DFT results

formula; space group; case; theory; result; measured
V4TcRu; Cmmm, orthorhombic; -; r2SCAN; "shear modulus 116 GPa; Young's modulus 302 GPa"; -
Ag2GaBO4; I-4; (121) surface; r2SCAN; surface energy 0.90 J/m2; -
Na3PoF; Pm-3m, cubic; H interstitial; the study of a defect in HSE06 (with r2SCAN+rVV10's lattice and size correction); formation energy of interstitial H⁺ at the valence-band top, from H2 gas, by HSE06 0.94 eV; -
Li2Ga2TiGeO8; R3, rhombohedral; H interstitial; the study of a defect (r2SCAN, against HSE06's band edges); defect's formation energy in mid-gap, under the growth that favours it 0.42 eV; -
BaBiO3; P-1, triclinic; -; PBEsol; volume 16.8 Å³/atom; BaBiO3 (C2/m): volume 16.35 Å³/atom (diffraction)
Cs2PbO3; Cmcm, orthorhombic; -; HSE06; volume 22.7 Å³/atom; -
ZnGa2SiAs4(110) slab; I-42m, tetragonal; -; r2SCAN; surface energy 0.75 J/m2; -
Li3Ti7Ir7Cu3Ga3Sb4; R3; -; r2SCAN; "shear modulus 54 GPa; Young's modulus 145 GPa"; -
UO2(SeO3); P21/m, monoclinic; -; r2SCAN+rVV10; formation energy -2.23 eV/atom; formation enthalpy -1522 kJ/mol (298.15 K)
Zr2AuN(10-10) slab; P63/mmc, hexagonal; -; r2SCAN; surface energy 1.48 J/m2; -
Bi7Se11(0001) slab; R-3m, rhombohedral; -; r2SCAN+rVV10; surface energy 0.15 J/m2; -
K2Zn2ZrS5; Cmc21, orthorhombic; -; HSE06; computed band gap 2.52 eV; -
Ti7Cd2Al2C4; P-3m1, trigonal; -; r2SCAN+rVV10; volume 14.0 Å³/atom; -
AgAu6Sc7O14(12-30) slab; P-1, triclinic; -; r2SCAN; surface energy 0.82 J/m2; -
YCo2P2(001) slab; I4/mmm, tetragonal; -; r2SCAN; work function 2.64 eV; -
B4 MgS; -; -; HSE06; computed band gap 4.53 eV; -